DFT results

Compound & Space group & Functional & Volume [Å³ per atom] & lab value \\
\hline
Ba2Ni2SnP & Cmc21 & r2SCAN meta-GGA & 25.9 & - \\
orthorhombic LaAsS & Pnma, orthorhombic & r2SCAN+rVV10 & 23.9 & - \\
tetragonal Ir$_3$Pd$_9$Al$_8$Bi$_4$ & P$\bar{4}$2m, tetragonal & r2SCAN meta-GGA & 17.3 & - \\
CsCuZrTe3 & Cmcm & r2SCAN+rVV10 & 31.9 & - \\
rhombohedral Na$_9$Li$_3$BiNb$_3$O$_{16}$ & R3m, rhombohedral & r2SCAN meta-GGA & 11.8 & - \\
rhombohedral Al$_3$Cr$_4$TiO$_{12}$ & R$\bar{3}$, rhombohedral & r2SCAN meta-GGA & 9.3 & - \\
monoclinic RhTa$_7$Nb$_7$ReO$_{40}$ & Cm, monoclinic & r2SCANh & 17.7 & - \\
tetragonal HfTaMoO$_6$ & P4$_2$nm, tetragonal & r2SCAN+U+rVV10 & 12.1 & - \\
rhombohedral Pt$_2$Si$_3$ & R$\bar{3}$m, rhombohedral & r2SCAN meta-GGA & 16.4 & - \\
trigonal VSbI$_2$ & P$\bar{3}$m1, trigonal & r2SCAN+rVV10 & 33.4 & - \\
Si3N4 & C2/m & r2SCAN meta-GGA & 11.1 & Si3N4 (P63/m): volume 10.42 Å³/atom (diffraction) \\
tetragonal MgRuAl$_2$ & P4/mmm, tetragonal & r2SCAN meta-GGA & 15.3 & - \\